DFT results

| Crystal | Space group | Case | Method | Remark | Result | experiment |
|---|---|---|---|---|---|---|
| B1 yttrium nitride | - | - | DFT-PBE | - | formation energy -1.72 eV per atom | formation enthalpy -71.5 kcal/mol (fcc, 298 K) |
| AlO₇Si₂Y | C2/m | - | BLYP | doubtful: it includes the strain energy of another functional's geometry | formation energy -3.15 eV per atom | - |
| GeBiSbTe4 | - | sheet, -1.5% uniaxial strain along a shortest lattice vector | DFT-PBEsol | doubtful | E_vac − E_CBM 4.16 eV | - |
| C₃GeSi₂ | P6₃mc | - | DFT-PBE | - | hole eff. mass (directional harmonic avg.) 0.578 m_e | - |
| AsBiLuY | R3m | - | WC | - | average DOS within approximately ±0.2 eV of the Fermi level 0.186 states/eV per atom; ⟨v_F⟩ 6.658 10⁵ m/s | - |
| Ca₃O₇Zr₂ | I4/mmm | - | DFT-PBEsol | - | theoretical band gap E_g 3.01 eV | - |
| PbSn4Te5 | I4/mmm | +3% biaxial strain in the (100) plane, other dimensions held | PET-MAD-S 1.6 (machine-learned potential) | - | ΔE vs. the undeformed cell 15.24 meV/atom; avg. in-plane stress (+ = tension) 2.348 GPa | - |
| L12 GaPt₃ | - | +4.5% strain applied along the [001] axis | PBEsol+SOC | - | average DOS within approximately ±0.2 eV of the Fermi level 0.667 states/eV per atom; ⟨v_F⟩ 3.146 10⁵ m/s | - |
| Ni₂PdPt | Pmmm | - | SevenNet-0 (machine-learned potential) | without LO-TO splitting | top zone-centre optical mode 227 cm⁻¹ | - |
| Zr3NbN4 | I4/mmm | - | DFT-PBE | - | formation energy -1.56 eV per atom | - |
| ScInN2 | P-4m2 | - | PW91 | - | effective mass of electrons 0.27 m_e | - |
| Al₁₀Cu₄Ru | R-3m | biaxially strained by +1.6% in the (0001) plane | DFT-PBEsol | - | atomic volume 16.2 Å^3/atom | - |
| AsBrCdZn | R3m | - | PET-MAD-S 1.6+D3(BJ) (machine-learned potential) | without LO-TO splitting | top zone-centre optical mode 266 cm⁻¹ | - |
| tellurium-I | - | - | DFT-PBEsol | - | atomic volume 32.0 Å^3/atom | volume 34.00 Å³/atom (diffraction) |
| B₅N₂P₃ | R3m | - | PET-OMAD-S (machine-learned potential) | - | modulus of rigidity (Hill average) 151.7 GPa; aggregate Young's modulus Y (VRH) 364.0 GPa; single-crystal elastic constant C11 364.0 GPa; single-crystal elastic constant C12 110.8 GPa; single-crystal elastic constant C13 88.15 GPa; single-crystal elastic constant C33 537.6 GPa | - |
| CoCu₂ | I4/mmm | - | DFT-r2SCAN | doubtful: the run may have ended in a false, metastable or unconverged electronic or spin state | average DOS within approximately ±0.2 eV of the Fermi level 0.655 states/eV per atom; ⟨v_F⟩ 4.180 10⁵ m/s; spin polarization near E_F -58.97 %; highest spin magnetic moment among all atomic sites 1.856 μB | - |